compound  symmetry  system  functional  average volume per atom [A^3/atom]  experiment
trigonal BaSrCu$_{3}$  P3m1  -  r²SCAN+rVV10  28  -
TiAlO3  P-1, triclinic  random alloy  r²SCAN+U  10  -
monoclinic AuAsO$_{4}$  C2/c  -  r2SCAN meta-GGA  15  -
Cu$_{2}$ZnGe$_{0.25}$Sn$_{0.75}$S$_{4}$  I-42m  random solid solution  r2SCAN meta-GGA  19  -
kesterite Ag$_{2}$ZnSiSe$_{4}$  -  -  r2SCAN meta-GGA  24  -
LaTi$_{x}$Sc$_{1-x}$O$_{3}$ (x = 0.875)  Pnma  random solid solution  r²SCAN+U  13  -
orthorhombic Te$_{2}$SO$_{7}$  Pmn2$_{1}$  -  r²SCAN+rVV10  14  volume 14.33 Å³/atom (diffraction)
Cd$_{x}$Mg$_{1-x}$Se (x = 0.364)  P6$_{3}$mc  random solid solution  r²SCAN+rVV10  27  -
monoclinic C$_{14}$H$_{10}$MnN$_{6}$Ni  C2/m  -  r²SCAN+rVV10  12  volume 12.48 Å³/atom (153 K, diffraction)
monoclinic CaLaBiFeO$_{6}$  Pc  -  r2SCAN meta-GGA  13  -
Nb$_{x}$Mn$_{1-x}$NiP (x = 0.75)  Pnma  random solid solution  r2SCAN meta-GGA  13  -
DyTmGeI2  R3m  -  r²SCAN+rVV10  32  -